First-principles data

According to r2SCAN meta-GGA, hexagonal MoH2 (P63mc) has a maximum zone-center phonon frequency without the nonanalytic correction of 1500 cm^-1, a lowest optical phonon frequency of 181 cm^-1 and a H vibrational wavenumber (in phase with its own images) of 1193 cm^-1.
At the r2SCAN meta-GGA level, tetragonal LiN (P4/mbm) shows a maximum zone-center phonon frequency without the nonanalytic correction of 1560 cm^-1, a lowest optical phonon frequency of 136 cm^-1 and a phonon ω_rms of 568 cm^-1.
According to r2SCAN meta-GGA, natroxalate (Na2C2O4) has a maximum zone-center phonon frequency without the nonanalytic correction of 1657 cm^-1, a phonon frequency ω of the strongest Raman-active mode with 120 < ω < 400 cm⁻¹ of 125 cm^-1, a scattering efficiency S of the strongest band at Raman shifts from 120 to 400 cm⁻¹ of 23.5 10⁻⁹ per cm and steradian, a differential Raman cross-section per unit volume summed over all non-LO lines between 120 and 400 cm⁻¹ of 66.5 10⁻⁹ per cm and steradian and a fraction of the full spectrum's integrated Raman intensity due to the strongest line from 120 to 400 cm⁻¹ of 13 %. Experimentally, it has a highest zone-centre phonon of 1643 cm⁻¹ (Raman microprobe).
According to r2SCAN meta-GGA, hexagonal Cs3InSe3 (P63/m) has a maximum zone-center phonon frequency without the nonanalytic correction of 240 cm^-1, a position of the strongest IR band of 240 cm^-1, an IR intensity ratio I_max/ΣI of 49 %, a maximum IR mode intensity of 281 km/mol per formula unit and a summed intensity of all IR-active modes per unit volume of 1.66 km/mol per Å³.